compound; symmetry; system; theory; remark; computed band gap [eV]; expt.
In3Ga3Sb2As4; Pm; -; vdW-DF; -; 0.0; -
manganese(III) oxide; R-3c; spins ferromagnetic; HSE03; doubtful: a missing or small moment may come from starting with too little spin, or none; 0.0; Mn2O3 (ζ, perovskite, P-1): band gap 0.45 eV (direct)
Sn2Ge2SSe3; R-3m; +2.4% biaxial strain in the (0001) plane; HSEsol; -; 0.0; -
10H-zinc sulfide; -; started as P63mc (form 1); PBE0@PBE; -; 3.9; ZnS (β, F-43m): band gap 3.6 eV (0 K)
ZrCd; P4/nmm; -; WC; -; 0.0; -
α-Si3N4; P31c; -0.8% uniaxial strain along [11-20]; HSE06@PBE; -; 6.1; unstrained Si3N4 (P31c): optical gap 5.6 eV (powder, diffuse reflectance edge)
InGa2AlO6; Cm; -; HSE06@PBE; -; 3.3; -
ZrSi2O6; C222; at 6 GPa; HSE06@PBE; -; 6.8; -
Au3Ag3Sn2; Pmm2; -1.6% uniaxial strain along [010]; DFT-PBEsol; -; 0.0; -
NaCl-type sodium hydride; -; -; HSE06@PBE; -; 4.9; -
MgZnSe2; Cm; +2.4% uniaxial strain along [001]; HSE06@PBE; -; 2.8; -
Al4P3As; Cm; +3.6% biaxial strain in the (001) plane; DFT (r2SCAN); -; 1.5; -
Al2AsSb; P-4m2; -3% uniaxial strain along [100]; rVV10; -; 0.5; -
YScInN3; Cmmm; -; hybrid DFT (HSE06); -; 1.6; -
Ca2NH; P-3m1; +1.5% shear strain between [11-20] and [1-100]; DFT-PBE; -; 1.6; -
Al2SeS; P-6m2; -1.2% biaxial strain in the (0001) plane; GW (G₀W₀@PBE); -; 2.3; -
GeSi3; Imm2; -; GW (G₀W₀@PBE); -; 0.8; -
Cd2Hg5S7; R3m; -; WC; -; 0.0; -
Mg2CdSn5Se8; Pm; +0.8% biaxial strain in the (001) plane; DFT (r2SCAN); -; 0.9; -
MnFe2Pd4Ni5; Pmm2; +2.4% biaxial strain in the (100) plane; DFT-PBEsol; -; 0.0; -
SnSi5C6; C2; +2.4% biaxial strain in the (100) plane, other dimensions held; HSE06@PBE; -; 2.3; -
Na2LiClBr2; P3m1; -; DFT-PBE; -; 4.3; -
SnPt2Se6; P-3m1; -0.8% uniaxial strain along [1-100]; PBE+D3(BJ); -; 0.0; -
cubic sodium tantalate; Pm-3m; +1.5% shear strain between [110] and [001]; vdW-DF-C09; -; 2.1; unstrained NaTaO3 (perovskite): band gap 4.0 eV (approximate value)
BaSrPt2O6; P-6m2; -; HSE03; -; 3.1; -
ReSb4; P-1; -; DFT-PBEsol; -; 0.0; -
orthorhombic ZnSiN2; Pna21; at 15 GPa; HSE06@PBE; -; 5.5; -
Ba2CaOsO6; Fm-3m; at 6 GPa; DFT-PBE; -; 0.0; -
α-calcium digermanide; -; -; hybrid DFT (HSE06); -; 0.0; -
Li2TaNbO6; R-3; -0.8% biaxial strain in the (0001) plane; HSE06@PBE; -; 4.8; -
Hf2Zn; I4/mmm; -; DFT-PBE; -; 0.0; -
LaYPt4Ga4; P4mm; at 16 GPa; DFT-PBE; -; 0.0; -